When tetragonal Au₂PdIn [I-4m2, no. 119] is calculated with WC, the mean atomic volume is 17.3 A^3/atom.
We ran PET-MAD-S 1.6 (machine-learned potential) on rhombohedral Sn₂Ge₃ [R-3m, no. 166] and found that its mean atomic volume is 27.9 A^3/atom.
When monoclinic Zr₂SSe₂Te [Pm, no. 6] is calculated with HSE06+D3(BJ), the mean atomic volume is 24.6 A^3/atom.
When alpha-SnS [Pnma] (-2% uniaxial strain along [001]) is calculated with r2SCAN meta-GGA, the mean atomic volume is 25.4 A^3/atom. Experiment gives unstrained SnS (Pnma) a volume of 24.31 Å³/atom (diffraction).
When tetragonal NbMo₃ [P4/mmm, no. 123] is calculated with GGA-PBEsol, the mean atomic volume is 15.8 A^3/atom.
When trigonal Zn₂STe [P3m1, no. 156] (+1% uniaxial strain along [11-20]) is calculated with Stillinger-Weber (force field), the mean atomic volume is 24.2 A^3/atom.
We ran r²SCAN-L on tetragonal Ta₂CrIr [P4/mmm, no. 123] (-2.4% biaxial strain in the (001) plane) and found that its mean atomic volume is 15.3 A^3/atom.
When hexagonal GaS is calculated with HSE06+D3(BJ), the mean atomic volume is 20.8 A^3/atom. Experimentally, GaS (P63/mmc) has a volume of 21.57 Å³/atom (diffraction).
We ran GGA-PBEsol on HP-Bi₂O₃ and found that its mean atomic volume is 15.4 A^3/atom. As measured, Bi2O3 (P-421c) has a volume of 16.91 Å³/atom (diffraction).
We ran DFT-LDA on tetragonal Cs₂TeO₄ [I-42m, no. 121] and found that its mean atomic volume is 30.9 A^3/atom.
When cubic Pd₃In [Pm-3m, no. 221] is calculated with PET-MAD-S 1.6 (machine-learned potential), the mean atomic volume is 16.0 A^3/atom.
We ran r2SCAN meta-GGA on MgCd3S3Se [P3m1] and found that its mean atomic volume is 25.6 A^3/atom.
We ran DFT-LDA on smithsonite (ZnCO3) [R-3c] (at 3 GPa) and found that its mean atomic volume is 8.8 A^3/atom. In the lab, ZnCO3 (R-3c) at ambient pressure shows a volume of 9.39 Å³/atom (diffraction).
When monoclinic Ag₂CO₃ (at 7.5 GPa) is calculated with r2SCAN meta-GGA, the mean atomic volume is 11.2 A^3/atom. As measured, Ag2CO3 (P21/m) at ambient pressure has a volume of 12.57 Å³/atom (diffraction).
When rhombohedral Sn₉Si [R3m, no. 160] (+3% biaxial strain in the (0001) plane) is calculated with GGA-PBEsol, the mean atomic volume is 34.7 A^3/atom.
We ran HSEsol on tetragonal CoSi₂ [I4/mcm, no. 140] and found that its mean atomic volume is 11.5 A^3/atom. As measured, CoSi2 (Fm-3m) has a volume of 12.87 Å³/atom (diffraction).